Calculated properties

DFT (PBEsol) gives Cs2ZnMgI2Br4 in I4/mmm (remark: without LO-TO splitting) a maximum zone-center phonon frequency (no LO-TO splitting) of 227 cm⁻¹.

HSE12 gives CuGa7 in Fm-3m (remark: without LO-TO splitting) a maximum zone-center phonon frequency (no LO-TO splitting) of 181 cm⁻¹.

DFT (PBEsol) predicts that hexagonal Y2O3 in P-3m1 (remark: without LO-TO splitting) has a maximum zone-center phonon frequency (no LO-TO splitting) of 504 cm⁻¹. Experiment gives Y2O3 (Ia-3) a highest zone-centre phonon of 592 cm⁻¹ (powder, Raman).

PET-MAD-S 1.6 (machine-learned potential) predicts that SrHgIn2Ge in I4mm (remark: without LO-TO splitting) has a maximum zone-center phonon frequency (no LO-TO splitting) of 179 cm⁻¹.

DFT (PBEsol) predicts that PdAlTe4 in C2/m (-2.4% biaxial strain in the (001) plane, other dimensions held) (remark: without LO-TO splitting) has a maximum zone-center phonon frequency (no LO-TO splitting) of 301 cm⁻¹.

PET-OMat-S (machine-learned potential) predicts that Ba2Ca2InGa3Al4 in I4mm (remark: without LO-TO splitting) has a maximum zone-center phonon frequency (no LO-TO splitting) of 252 cm⁻¹.

DFT (PBEsol) predicts that SrHgF4 in P4/mmm (remark: without LO-TO splitting) has a maximum zone-center phonon frequency (no LO-TO splitting) of 359 cm⁻¹.

r2SCAN meta-GGA predicts that InAsS in P21/m (remark: without LO-TO splitting) has a maximum zone-center phonon frequency (no LO-TO splitting) of 295 cm⁻¹.

DFT (PBEsol) predicts that ordered Zn0.5Cd0.5I2 in P2221 (remark: without LO-TO splitting) has a maximum zone-center phonon frequency (no LO-TO splitting) of 189 cm⁻¹.

HSE06 hybrid DFT predicts that Cd3STe2 in Imm2 (-1% biaxial strain in the (001) plane) (remark: without LO-TO splitting) has a maximum zone-center phonon frequency (no LO-TO splitting) of 261 cm⁻¹.

HSE06 hybrid DFT gives ZnYGaSe2STe in P1 (using the ZnInGaSe2STe cell parameters) (remark: without LO-TO splitting) a maximum zone-center phonon frequency (no LO-TO splitting) of 337 cm⁻¹.

r2SCAN meta-GGA predicts that AlB5P5As in Pm (remark: without LO-TO splitting) has a maximum zone-center phonon frequency (no LO-TO splitting) of 764 cm⁻¹.

DFT (PBEsol) gives Ga4SiGe3P4 in Cm (remark: without LO-TO splitting) a maximum zone-center phonon frequency (no LO-TO splitting) of 406 cm⁻¹.

r2SCAN meta-GGA gives Mn2FeSi in F-43m (remark: not the ground state; without LO-TO splitting) a maximum zone-center phonon frequency (no LO-TO splitting) of 334 cm⁻¹.

MACE-MPA-0 (machine-learned potential) predicts that Ta2HfMoP4 in Pmm2 (remark: without LO-TO splitting) has a maximum zone-center phonon frequency (no LO-TO splitting) of 261 cm⁻¹.

DFT (PBEsol) gives Sn3AsO4F3 in R3 (using the Sn3PO4F3 cell parameters) (remark: without LO-TO splitting) a maximum zone-center phonon frequency (no LO-TO splitting) of 812 cm⁻¹.

PET-OMat-S (machine-learned potential) gives LiAlC in F-43m (remark: without LO-TO splitting) a maximum zone-center phonon frequency (no LO-TO splitting) of 570 cm⁻¹.

r2SCAN meta-GGA gives InGa2BP4 in R3m (using the InGa2BAs4 cell parameters) (remark: without LO-TO splitting) a maximum zone-center phonon frequency (no LO-TO splitting) of 660 cm⁻¹.

rVV10 gives gamma-InSe (-1% uniaxial strain parallel to [1-100]) (remark: without LO-TO splitting) a maximum zone-center phonon frequency (no LO-TO splitting) of 212 cm⁻¹. In experiments on unstrained InSe (γ (3R), R3m), the highest zone-centre phonon is 225 cm⁻¹ (single crystal, A1 nonpolar mode, Raman scattering).

DFT (PBEsol) gives ordered ZnSe0.375Te0.625 in P3m1 (remark: without LO-TO splitting) a maximum zone-center phonon frequency (no LO-TO splitting) of 230 cm⁻¹.

DFT (PBEsol) predicts that WSiC2 in R3m (remark: without LO-TO splitting) has a maximum zone-center phonon frequency (no LO-TO splitting) of 781 cm⁻¹.

r2SCAN meta-GGA gives Mg2AgAlS4 in I-42m (remark: without LO-TO splitting) a maximum zone-center phonon frequency (no LO-TO splitting) of 438 cm⁻¹.

HSE06 hybrid DFT predicts that Ba2CaLaSb2 in P-4m2 (using the Ba2CaScSb2 cell parameters) (remark: without LO-TO splitting) has a maximum zone-center phonon frequency (no LO-TO splitting) of 177 cm⁻¹.

r2SCAN meta-GGA predicts that L1₂-ordered Pt3Ag (-0.8% uniaxial strain parallel to [001]) (remark: without LO-TO splitting) has a maximum zone-center phonon frequency (no LO-TO splitting) of 200 cm⁻¹.

HSE06 hybrid DFT predicts that CaSn2 in Cmcm (remark: without LO-TO splitting) has a maximum zone-center phonon frequency (no LO-TO splitting) of 205 cm⁻¹.

DFT (PBEsol) predicts that Na2AgAuS2 in P-6m2 (remark: without LO-TO splitting) has a maximum zone-center phonon frequency (no LO-TO splitting) of 229 cm⁻¹.

HSE06 hybrid DFT gives TiNi2As2 in P-3m1 (remark: without LO-TO splitting) a maximum zone-center phonon frequency (no LO-TO splitting) of 294 cm⁻¹.

DFT (PBEsol) gives Li5PS in P4/mmm (remark: without LO-TO splitting) a maximum zone-center phonon frequency (no LO-TO splitting) of 487 cm⁻¹.

DFT (PBEsol) gives In5GaAs2Bi4 in C2 (using the In5GaAs2Sb4 cell parameters) (remark: without LO-TO splitting) a maximum zone-center phonon frequency (no LO-TO splitting) of 229 cm⁻¹.

HSE06 hybrid DFT predicts that Ta2PdAuAl2 in C2/m (remark: without LO-TO splitting) has a maximum zone-center phonon frequency (no LO-TO splitting) of 482 cm⁻¹.

DFT (PBEsol) gives WPd2Ag in P4/mmm (+1.5% biaxial strain parallel to (001)) (remark: without LO-TO splitting) a maximum zone-center phonon frequency (no LO-TO splitting) of 211 cm⁻¹.

HSE06 hybrid DFT gives AgSbS in C2/m (at 3 GPa) (remark: without LO-TO splitting) a maximum zone-center phonon frequency (no LO-TO splitting) of 310 cm⁻¹.